Computed values

## Cs3W2Br9 (R3m)
r²SCAN results
volume: 34.2 Å³/atom

## Au2In2Ga (P63/mmc)
r²SCAN results
volume: 22.0 Å³/atom

## V4Ir2CN (P-3m1)
r²SCAN results
volume: 11.3 Å³/atom

## KYThTe4 (P21/m)
r²SCAN+rVV10 results
volume: 37.1 Å³/atom

## Mg2SnS4 (I-42m)
r²SCAN results
volume: 25.6 Å³/atom

## Sr2CoWO6 (P-1)
r²SCAN+U results
volume: 12.5 Å³/atom
expt.: Sr2CoWO6 (P21/c): volume 12.39 Å³/atom (diffraction)

## PbFCl-type barium hydride chloride
r²SCAN results
volume: 23.4 Å³/atom
expt.: volume 23.29 Å³/atom (diffraction)

## KLuHgF6 (P-6)
r²SCAN results
volume: 13.0 Å³/atom

## FeOBr (Pmmn)
r²SCAN+U results
volume: 18.8 Å³/atom

## CrFeNi2 (Pmma)
r²SCAN results
volume: 11.5 Å³/atom

## LiZrAs2 (P4/nmm)
r²SCAN results
volume: 17.7 Å³/atom

## AcPtSb (P213)
r²SCAN+rVV10 results
volume: 28.7 Å³/atom

## La2PtGe6 (Cm)
r²SCAN results
volume: 22.4 Å³/atom

## AcBi2NiReO9 (P21)
r²SCAN+U results
volume: 13.9 Å³/atom

## bismuth zinc titanate (Cm)
HSE06+D3 results
volume: 13.3 Å³/atom

## PbSn2F6 (P1)
r²SCAN+rVV10 results
volume: 17.2 Å³/atom

## CeAuAl3 (I4mm)
r²SCAN results
volume: 20.4 Å³/atom

## RuNbO4 (Cmmm)
r²SCAN results
volume: 11.2 Å³/atom

## KBe2(BO3)F2 (P321)
r²SCAN results
volume: 12.2 Å³/atom
expt.: KBe2(BO3)F2 (R-3c): volume 11.77 Å³/atom (298 K, diffraction)

## Hf3Ni4Be2Si2 (Immm)
r²SCAN results
volume: 13.2 Å³/atom

## AgBiSeBr2 (Cmc21)
HSE06+D3 results
volume: 26.2 Å³/atom

## Ti2SnB2 (P-6m2)
r²SCAN results
volume: 12.8 Å³/atom

## BaIn2Te4 (I422)
HSEsol results
volume: 36.5 Å³/atom

## neptunium monoselenide (Fm-3m)
r²SCAN+rVV10 results
volume: 25.4 Å³/atom

## Rb2Pd3S4 (Fmmm)
GGA-PBE results
volume: 26.1 Å³/atom

## Heusler LuPd2Pb (Fm-3m)
r²SCAN results
volume: 19.3 Å³/atom

## RuO2 (P42/mnm)
r²SCAN+rVV10 results
volume: 10.4 Å³/atom
expt.: volume 10.45 Å³/atom (diffraction)

## germanium diphosphide (Pnma)
r²SCAN results
volume: 22.7 Å³/atom

## V2O3(OH) (Pm)
r²SCAN+rVV10 results
volume: 8.8 Å³/atom

## Nb5Pt6Sn6 (C222)
GGA-PBE results
volume: 21.9 Å³/atom

## NbSiS2Br6 (P-1)
r²SCAN+D4 results
volume: 31.1 Å³/atom

## CsNa2P (Fm-3m)
r²SCAN+rVV10 results
volume: 26.5 Å³/atom